DFT results

compound  symmetry  system  method  calculated direct band gap [eV]  experiment
ordered Ge0.75Si0.25  R3m  -  DFT-LDA  0.347  -
ordered Mg0.25Zn0.75S  P3m1  +1.5% biaxial strain in the (0001) plane  HSE06 hybrid DFT  3.501  Mg0.25Zn0.75S (alloy, P63mc): band gap = 3.95 eV (film, 300 K, optical transmission)
MgZnO2  Pmn21  -  DFT (PBEsol)  1.716  MgZnO2 (alloy, P63mc): band gap = 4.5 eV (film)
ordered Cd0.2Zn0.8Se  I-4m2  -1% biaxial strain in the (100) plane  DFT (PBEsol)  0.980  Cd0.2Zn0.8Se (alloy, zincblende, F-43m): band gap = 2.37 eV (film, 300 K, spectroscopic ellipsometry)
Ti2ZrPb3O9  Pmm2  -  GLLB-SC  3.799  -
ordered Ga0.625Al0.375N  P3m1  -  PBEsol+D3(BJ)  2.535  -
θ-Al2O3  C2/m  -3% biaxial strain in the (001) plane, other dimensions held  r2SCAN meta-GGA  6.370  unstrained Al2O3 (sapphire, R-3c): band gap = 9.0 eV (300 K)
PbSiP2  R3m  +1.6% biaxial strain in the (0001) plane  PBE+D3  0.720  -
ZrAl2SrO6  P4/mmm  -  DFT (PBE)  2.325  -
cubic PbCsBr3  Pm-3m  -  HSE06 hybrid DFT  2.408  -
ZrSiO4  C2  -  PBEsol0  7.170  -
ordered ZnS0.5Se0.5  P3m1  +0.5% biaxial strain in the (0001) plane  HSE06@PBE  2.394  -
PtSnS4  P2/m  -0.75% biaxial strain in the (001) plane  r2SCAN meta-GGA  1.262  -
VTl3Se4  I-43m  -4.5% biaxial strain in the (001) plane  GW (G₀W₀@PBE)  1.994  -
GaInO3  R-3  -2% biaxial strain in the (0001) plane  HSE06@PBE  3.292  unstrained GaInO3 (β-Ga2O3 type, C2/m): band gap = 3.3 eV (approximate)
AlB2N2P  Cm  -  GW (G₀W₀@PBE)  3.019  -